According to PET-MAD-S 1.6+D3(BJ) (machine-learned potential), CdI2-type MgBr2 (biaxially strained by +0.5% in the (0001) plane) has an average volume per atom of 26.4 Å³/atom.
According to PBEsol, monoclinic Ti2ZrHfO8 in Pm (+1.5% [010] uniaxial strain) (remark: doubtful) has a direction-averaged hole mass m_h (harmonic mean) of 5.774 m0.
According to PBE, GaAl2P3 in Cc (+2.4% biaxial strain in the (010) plane) has a direction-averaged hole mass m_h (harmonic mean) of 0.294 m0, an E_strain of 12.41 meV per atom and a ⟨σ_∥⟩ (tension positive) of 3.929 GPa.
At the r²SCAN+D3(BJ) level, Mo4SSe7 in P3m1 shows an average volume per atom of 20.1 Å³/atom.
At the rev-vdW-DF2 level, Sn2SbNbO6 in Pmm2 shows a ρ_calc of 5.702 g cm⁻³, a mean nearest-neighbour distance of 2.040 Å, a lattice constant a of 3.901 Å, a b lattice parameter of 7.982 Å, a unit cell dimension c of 5.125 Å and a ⟨d⟩ from the Sn site to its 6 NNs of 2.546 Å.
According to SevenNet-l3i5 (machine-learned potential), YFe2 in P63/mmc (+1.5% biaxial strain in the (0001) plane) has an average volume per atom of 16.5 Å³/atom.
According to PET-OMat-S (machine-learned potential), tetragonal ZnCd2MgSe4 in I-4 has a G_H of 18.47 GPa, an aggregate Young's modulus Y (VRH) of 48.96 GPa, an elastic constant C11 of 61.78 GPa, an elastic constant C12 of 39.34 GPa, an elastic constant C13 of 39.10 GPa and an elastic constant C33 of 61.90 GPa.
At the LDA level, B2 W0.5Mo0.5 shows an E_f of -0.01 eV per atom.
At the PBE+D3(BJ) level, 1T-NbTe2 in P-3m1 (biaxially strained by -3% in the (0001) plane) shows a lattice constant a of 3.525 Å, a unit cell dimension c of 6.786 Å, a ρ_calc of 7.914 g cm⁻³, a mean nearest-neighbour distance of 2.776 Å, a minimum first-shell coordination distance d_min of Nb of 2.776 Å and a d_max from Nb to its first coordination shell of 2.776 Å. When NbTe2 (P-3m1) is measured, a = 3.66 Å (nanostructure). When unstrained NbTe2 (C2/m) is measured, the density is 7.6 g/cm³.
According to PBEsol, orthorhombic InNi2Sb in Pmn21 ([001], [010] shear strain component = +1.8%) has a mean nearest-neighbour distance of 2.558 Å, a minimum first-shell coordination distance d_min of In of 2.633 Å and a d_max from In to its first coordination shell of 2.836 Å.
At the PBE level, trigonal Si6CGe5 in P3m1 (P = 6 GPa) shows an average volume per atom of 18.9 Å³/atom.
At the MACE-MPA-0 (machine-learned potential) level, monoclinic Pt3CoGe4 in Pm shows a lowest optical phonon frequency at Γ (imaginary shown as negative) of 53.82 1/cm.